Calculated properties

Formula; Space group; System; Theory; Remark; Result; observed
CaCrF6 (calcium chromium fluoride); R-3; -; r²SCAN; -; total magnetic moment per atom 0.25 μB/atom; -
LaCu4In; F-43m; +2% biaxial strain in the (001) plane; r²SCAN; without LO-TO splitting; ω_max(Γ) 206 cm⁻¹; -
As4Ga5Sb; I-4; using the In5As4Sb cell parameters; GGA-PBEsol; -; calculated VBM–CBM gap 0.00 eV; -
NiPtAl2; P4/mmm; +0.8% uniaxial strain along [001]; r²SCAN; -; min. optical phonon freq. at Γ (imag. as negative) 105.1 cm⁻¹; -
NbS; Pm-3m; -; r²SCAN; without LO-TO splitting; ω_max(Γ) 374 cm⁻¹; -
Li-Ti-Pd-In compound LiTiPdIn; F-43m; -; AM05; -; volume 15.6 Å3/atom; -
GaCl (gallium monochloride); Cmcm; -0.8% [001] uniaxial strain; optB88-vdW; "doubtful: the pseudopotential, basis or grid may have caused an error; without LO-TO splitting"; ω_max(Γ) 307 cm⁻¹; -
Al2Cl2SSe; Pm; -; HSE06+D3; -; "volumetric mass density 2.579 g/cc; average distance from each atom to its closest neighbor 2.171 Å; mean nearest-neighbour (NN) distance of sulfur for a coordination number of 3 2.309 Å; mean nearest-neighbour (NN) distance of selenium for a coordination number of 3 2.421 Å"; -
Ba-Ni-Ga compound BaNi2Ga2; I4/mmm; -; SevenNet-0 (machine-learned potential); without LO-TO splitting; ω_max(Γ) 160 cm⁻¹; -
LiBeP; P-6m2; -; PET-MAD-S 1.6 (machine-learned potential); -; volume 14.6 Å3/atom; LiBeP (P4/nmm): volume = 13.15 Å³/atom (diffraction)
In5P3As2; I-4m2; -; r²SCAN; without LO-TO splitting; ω_max(Γ) 325 cm⁻¹; -
AlAs2Bi2Ga3; Pmm2; -; r²SCAN; -; volume 27.2 Å3/atom; -